Calculated properties

* RuAl2 (P-3m1), on the lattice of CoAl2: rVV10 (remark: doubtful: differences from other cells or methods may come from unequal k-meshes, smearings or other settings; without LO-TO splitting) highest-frequency Γ mode without LO–TO splitting 416 cm^-1
* GeBi2Se2Te2 (I-4m2): PET-OMat-S (machine-learned potential) (remark: without LO-TO splitting) highest-frequency Γ mode without LO–TO splitting 140 cm^-1
* VMn (Pm-3m, No. 221): PBEsol (remark: without LO-TO splitting) highest-frequency Γ mode without LO–TO splitting 257 cm^-1
* TiZr2O6 (Immm), at 1.5 GPa: PBE (remark: without LO-TO splitting) highest-frequency Γ mode without LO–TO splitting 645 cm^-1
* Hg8Te3Se2S3 (P4mm): SevenNet-0 (machine-learned potential) (remark: without LO-TO splitting) highest-frequency Γ mode without LO–TO splitting 263 cm^-1
* niobium digermanide (Cmcm, No. 63): PET-OMAD-S (machine-learned potential) (remark: without LO-TO splitting) highest-frequency Γ mode without LO–TO splitting 251 cm^-1
* MnFe₂Ni₃ (P4/mmm, No. 123): MACE-MPA-0 (machine-learned potential) (remark: without LO-TO splitting) highest-frequency Γ mode without LO–TO splitting 248 cm^-1
* Cd₃BeS₂Se₂ (Cmm2, No. 35): r2SCAN (remark: without LO-TO splitting) highest-frequency Γ mode without LO–TO splitting 461 cm^-1
* Co₃PtSi₄ (R3, No. 146): GFN1-xTB (tight binding) (remark: without LO-TO splitting) highest-frequency Γ mode without LO–TO splitting 391 cm^-1
* cubic zirconium(III) nitride, biaxially strained by +2.4% in the (001) plane: PET-OMAD-S (machine-learned potential) (remark: without LO-TO splitting) highest-frequency Γ mode without LO–TO splitting 509 cm^-1
* manganous sulfide (Fm-3m, No. 225): PBEsol (remark: not the ground state; without LO-TO splitting) highest-frequency Γ mode without LO–TO splitting 260 cm^-1; vs measured: MnS (rock salt, Fm-3m): highest zone-centre phonon = 185 cm⁻¹ (infrared reflectance)
* In₃PAs₂ (I-4m2, No. 119): PBEsol (remark: without LO-TO splitting) highest-frequency Γ mode without LO–TO splitting 296 cm^-1
* Cs2GeCl6 (Fm-3m), -0.75% biaxial strain in the (001) plane: PET-MAD-S 1.6 (machine-learned potential) (remark: without LO-TO splitting) highest-frequency Γ mode without LO–TO splitting 296 cm^-1
* bismuth tellurium chloride (P6₃mc, No. 186), +1.5% uniaxial deformation along [0001]: r²SCAN+D3(BJ) (remark: without LO-TO splitting) highest-frequency Γ mode without LO–TO splitting 196 cm^-1
* InGaSc₂N₄ (P3m1, No. 156), constrained to the InGaAl₂N₄ lattice: PET-OMAD-S (machine-learned potential) (remark: without LO-TO splitting) highest-frequency Γ mode without LO–TO splitting 785 cm^-1
* NbRu₂Al (P4/mmm, No. 123), sheared by +6.75% between the [110] and [001] axes: revPBE (remark: without LO-TO splitting) highest-frequency Γ mode without LO–TO splitting 368 cm^-1
* RbBiO₂ (R-3m, No. 166): PBE (remark: without LO-TO splitting) highest-frequency Γ mode without LO–TO splitting 378 cm^-1
* Cd₂AsCl (R3m, No. 160): PBE+D3(BJ) (remark: without LO-TO splitting) highest-frequency Γ mode without LO–TO splitting 196 cm^-1
* In2AlSb2As (P3m1), +2.4% biaxial strain in the (0001) plane, other dimensions held: r2SCAN (remark: without LO-TO splitting) highest-frequency Γ mode without LO–TO splitting 336 cm^-1
* BaGaGeH (P3m1, No. 156): r2SCAN (remark: without LO-TO splitting) highest-frequency Γ mode without LO–TO splitting 1185 cm^-1
* cubic cadmium(II) telluride (F-43m, No. 216): r2SCAN (remark: without LO-TO splitting) highest-frequency Γ mode without LO–TO splitting 137 cm^-1; vs measured: highest zone-centre phonon = 141 cm⁻¹ (Raman scattering)
* MoSe2, sheet, +3% biaxial strain in its plane: GFN1-xTB (tight binding) (remark: without LO-TO splitting) highest-frequency Γ mode without LO–TO splitting 290 cm^-1
* Cu3TeS3Cl (R3m): r2SCAN (remark: without LO-TO splitting) highest-frequency Γ mode without LO–TO splitting 355 cm^-1; vs measured: highest zone-centre phonon = 359 cm⁻¹ (powder, Raman)
* Pt₆AgIn (P4/mmm, No. 123): MACE-MPA-0 (machine-learned potential) (remark: without LO-TO splitting) highest-frequency Γ mode without LO–TO splitting 171 cm^-1
* 3R-ScCuO₂, -1.2% uniaxial deformation along [0001]: PBEsol (remark: without LO-TO splitting) highest-frequency Γ mode without LO–TO splitting 708 cm^-1
* ZrHf₂SSe₅ (P3m1, No. 156): rVV10 (remark: without LO-TO splitting) highest-frequency Γ mode without LO–TO splitting 287 cm^-1
* α-elemental thallium: PET-OMat-S (machine-learned potential) (remark: without LO-TO splitting) highest-frequency Γ mode without LO–TO splitting 72 cm^-1
* lead zirconate titanate 50/50 (P4mm, No. 99), -3% strain along [001], no Poisson relaxation: PBE (remark: without LO-TO splitting) highest-frequency Γ mode without LO–TO splitting 752 cm^-1
* MgPbN2 (R-3m): PBEsol (remark: without LO-TO splitting) highest-frequency Γ mode without LO–TO splitting 503 cm^-1
* GaAlSe₃ (Cm, No. 8): MACE-MPA-0 (machine-learned potential) (remark: without LO-TO splitting) highest-frequency Γ mode without LO–TO splitting 357 cm^-1
* antifluorite dirubidium sulfide: PBE (remark: without LO-TO splitting) highest-frequency Γ mode without LO–TO splitting 136 cm^-1
* yttrium dialuminide (Fd-3m, No. 227), constrained to the LuAl₂ lattice: r2SCAN (remark: without LO-TO splitting) highest-frequency Γ mode without LO–TO splitting 431 cm^-1